First-principles data

We ran r2SCAN+D3(BJ) on Hf3ZrSe7Te [P3m1] and found that its cell length a is 3.774 Å and its unit cell dimension c is 25.13 Å.
When Ga substituting for Zn (site 1 of 3) in Hf6CuZn5 [C2/m] (1 in 10) is calculated with r²SCAN, the cell length a is 8.023 Å, the lattice constant b is 13.87 Å, the unit cell dimension c is 4.622 Å, the avg. dopant–NN distance (8 neighbors) is 2.837 Å and the relative variation of the volume per atom is 0.082 %.
When In(Mg) (next to 8 Mg and 4 Sc) in tetragonal Mg₅Sc₄ [I4/mmm] (5% In) is calculated with r²SCAN, the cell length a is 9.440 Å, the unit cell dimension c is 4.723 Å, the avg. dopant–NN distance (12 neighbors) is 3.167 Å and the relative variation of the volume per atom is -0.578 %.
We ran GGA-PBEsol on Cd(Cu) in tetragonal Ba₂CuBiO₆ [I4/mmm] (1 in 4) and found that its cell length a is 5.843 Å, its unit cell dimension c is 8.266 Å, its avg. dopant–NN distance (6 neighbors) is 2.117 Å and its relative variation of the volume per atom is 2.796 %.
We ran r2SCAN+rVV10 on V substituting for Ta (site 2 of 2) in HfZrTa2Se8 [Cm] (1 in 4) and found that its cell length a is 25.51 Å, its lattice constant b is 3.636 Å, its unit cell dimension c is 6.311 Å, its avg. dopant–NN distance (6 neighbors) is 2.586 Å and its relative variation of the volume per atom is 0.515 %.
When hexagonal perovskite Ba₅Nb₄O₁₅ is calculated with HSE, the cell length a is 5.792 Å and the unit cell dimension c is 11.81 Å. As measured, it has a = 5.788, c = 11.778 Å (5H).
When Br substituting for S (site 2 of 4) in Ag2CdSnS4 [Pm] (1 in 16) is calculated with r²SCAN, the cell length a is 6.695 Å, the lattice constant b is 4.205 Å, the unit cell dimension c is 7.283 Å, the avg. dopant–NN distance (4 neighbors) is 3.070 Å and the relative variation of the volume per atom is 3.245 %.
We ran r²SCAN on tetragonal ScPd₂Ag [P4/mmm] and found that its cell length a is 4.135 Å and its unit cell dimension c is 3.800 Å.
We ran r²SCAN on Ta2Cu3Ga [P2/m] and found that its cell length a is 3.710 Å, its lattice constant b is 3.852 Å, its unit cell dimension c is 6.312 Å, its density ρ is 11.98 g/cm^3, its average nearest-neighbor distance ⟨dNN⟩ is 2.675 Å and its mean bond length at the Ta site for 12-fold coordination is 2.732 Å.
When Se(Br) (next to 2 Ge and 1 Mn) in monoclinic Mn₂GeBr₆ [C2/m] (1 in 24) is calculated with r2SCAN+rVV10, the cell length a is 16.69 Å, the lattice constant b is 3.881 Å, the unit cell dimension c is 7.776 Å, the avg. dopant–NN distance (3 neighbors) is 2.558 Å and the relative variation of the volume per atom is -0.690 %.
When monoclinic Cd₂Mn₃O₈ [C2/m] is calculated with r²SCAN (remark: not the ground state), the cell length a is 10.80 Å, the lattice constant b is 5.797 Å and the unit cell dimension c is 4.927 Å. As measured, it has a = 10.8, b = 5.8, c = 4.93 Å (powder X-ray diffraction, on the paper's own axes).
When B substituting for Ge (4-fold site) in titanite-type CaGe2O5 [C2/c] (1 in 8) is calculated with r²SCAN, the cell length a is 6.473 Å, the lattice constant b is 8.659 Å, the unit cell dimension c is 6.859 Å, the avg. dopant–NN distance (4 neighbors) is 1.513 Å and the relative variation of the volume per atom is -3.161 %.
We ran r²SCAN on Nb(Cd) in cubic CdTe (6.25% Nb) and found that its cell length a is 6.566 Å, its avg. dopant–NN distance (4 neighbors) is 2.783 Å and its relative variation of the volume per atom is 0.362 %.
We ran r2SCAN+rVV10 on Cr(Si) in orthorhombic CuSiO₃ [Pmma] (1 in 8) (remark: not the ground state) and found that its cell length a is 8.457 Å, its lattice constant b is 2.853 Å, its unit cell dimension c is 4.652 Å, its avg. dopant–NN distance (4 neighbors) is 1.780 Å and its relative variation of the volume per atom is 0.193 %.
When tetragonal Mg₄Pt₅Al [P4/mmm] is calculated with r²SCAN, the cell length a is 2.940 Å and the unit cell dimension c is 17.66 Å.
We ran r²SCAN on Hf(Y) in tetragonal MgLa₂Y [P4mm] (1 in 8) and found that its cell length a is 3.738 Å, its unit cell dimension c is 9.208 Å, its avg. dopant–NN distance (12 neighbors) is 3.446 Å and its relative variation of the volume per atom is -1.922 %.
When C substituting for P (8-fold site) in Sr3Cd2P4 [C2/m] (1 in 16) is calculated with r²SCAN, the cell length a is 16.07 Å, the lattice constant b is 4.341 Å, the unit cell dimension c is 6.886 Å, the ⟨dNN⟩ at the dopant site is 1.811 Å and the relative variation of the volume per atom is -1.034 %.
We ran r²SCAN on Mn(Co) in Heusler Co₂FeSi (1 in 16) and found that its cell length a is 5.593 Å, its avg. dopant–NN distance (8 neighbors) is 2.410 Å and its relative variation of the volume per atom is -0.352 %.
When Se(Sb) (site 1 of 2) in monoclinic ordered In₀.₇₅Ga₀.₂₅Sb [C2] (1 in 12) is calculated with r²SCAN, the cell length a is 18.11 Å, the lattice constant b is 3.229 Å, the unit cell dimension c is 8.085 Å, the avg. dopant–NN distance (6 neighbors) is 3.040 Å and the relative variation of the volume per atom is -0.338 %.
When scheelite-type SrMoO4 [I41/a] is calculated with r²SCAN, the cell length a is 5.420 Å, the unit cell dimension c is 11.98 Å, the density ρ is 4.671 g/cm^3, the average nearest-neighbor distance ⟨dNN⟩ is 1.912 Å and the mean bond length at the Sr site for 8-fold coordination is 2.600 Å. In experiments on SrMoO4 (I41/a), a = 5.391, c = 12.012 Å (tetragonal scheelite, 300 K, powder XRD) and the density is 4.662 g/cm³ (scheelite).
When Cu(Mg) in monoclinic MgZn₃SSe₃ [Cm] (1 in 4) is calculated with r²SCAN, the cell length a is 14.72 Å, the lattice constant b is 3.985 Å, the unit cell dimension c is 6.883 Å, the avg. dopant–NN distance (4 neighbors) is 2.380 Å and the relative variation of the volume per atom is -1.600 %.
When monoclinic YScIn₂N₄ [P2/m] is calculated with r²SCAN, the cell length a is 5.639 Å, the lattice constant b is 3.343 Å and the unit cell dimension c is 5.785 Å.
When Hf(Sn) in hexagonal Cu₃Sn [P6₃/mmc] (1 in 6) is calculated with r²SCAN, the cell length a is 5.514 Å, the unit cell dimension c is 4.266 Å, the avg. dopant–NN distance (12 neighbors) is 2.746 Å and the relative variation of the volume per atom is 0.035 %.
We ran r²SCAN on Zn substituting for B in AgBGeO4 [I-4] (1 in 4) and found that its cell length a is 4.914 Å, its unit cell dimension c is 7.119 Å, its avg. dopant–NN distance (4 neighbors) is 1.904 Å and its relative variation of the volume per atom is 2.605 %.